Calculated properties

- CsRb3Se2 (space group P-4m2): DFT-LDA volume 41 Å³ per atom
- Y2HfN3 (space group P-3m1): AM05 volume 13 Å³ per atom
- Sc2Y (space group P6/mmm): GGA-PBEsol volume 26 Å³ per atom
- W2Mo (space group Cmmm): MACE-MPA-0 (machine-learned potential) volume 16 Å³ per atom
- Fr4Ag3AuS4 (space group C2/m): r²SCAN volume 36 Å³ per atom
- ZrTiO4 (space group C2), -1.5% biaxial strain in the (001) plane: MS-PBEl (remark: doubtful) volume 13 Å³ per atom
- rutile SnO2, +2.4% biaxial strain in the (110) plane: r²SCAN volume 13 Å³ per atom; vs lab value: unstrained SnO2 (P42/mnm): volume = 11.91 Å³/atom (diffraction)
- Gd2ScInO (space group P4/mmm): GGA-PBEsol (remark: not the ground state; doubtful) volume 20 Å³ per atom
- CsRb2TlCl4 (space group P2/m): DFT-LDA volume 33 Å³ per atom
- Ba2AgAuAs2 (space group P-6m2): GGA-PBEsol volume 27 Å³ per atom
- Sc3HfCu2 (space group P4/mmm): GGA-PBEsol volume 18 Å³ per atom
- PtNb2S4Se2 (space group C2/m): HSE06+D3(BJ) volume 19 Å³ per atom